Calculated properties

With r2SCAN+D3(BJ), we obtain for LaFAt2 (R3m) an electron band mass of 1.14 m_e.

Calculations on GaB5N6 (P-62m) with vdW-DF3-opt2 yield an electron band mass of 0.96 m_e.

With r2SCAN+rVV10, we obtain for Sc3BiSe4TeS (Cm) an electron band mass of 1.00 m_e.

Calculations on a two-dimensional (2D) nanosheet of PbCdBr2I2 (C2/m) (2L) with HSE06+D3(BJ) (remark: doubtful) yield an electron band mass of 0.37 m_e.

Calculations on ordered W0.4Mo0.6S2 (Cm) with r2SCAN+rVV10 (remark: doubtful) yield an electron band mass of 0.66 m_e.

In experiments on CdSe (F-43m), the electron mass is 0.119 m_e (film, doped, 10.5 nm, 4.2 K, cyclotron resonance). Calculations on zinc blende CdSe (F-43m) with LDA yield an electron band mass of 0.04 m_e.

Calculations on MgHg2S3 (Imm2) with GGA-PBEsol yield an electron band mass of 0.08 m_e.

Calculations on MgGeO3 (P21/m) with rev-vdW-DF2 yield an electron band mass of 0.37 m_e.

Calculations on La2GeI2 (P-3m1) with HISS yield an electron band mass of 0.34 m_e.

With GGA-PBEsol, we obtain for ordered In0.375Ga0.625P0.5As0.5 (Cm) an electron band mass of 0.05 m_e.

With r2SCAN+D3(BJ), we obtain for Bi3Sb3S2Te7 (P1) an electron band mass of 0.21 m_e.

With HSE06+D3(BJ), we obtain for ordered Sb2Se0.5S0.5Te2 (Pm) (remark: doubtful: the gap is so narrow that the bands may be inverted) an electron band mass of 0.21 m_e.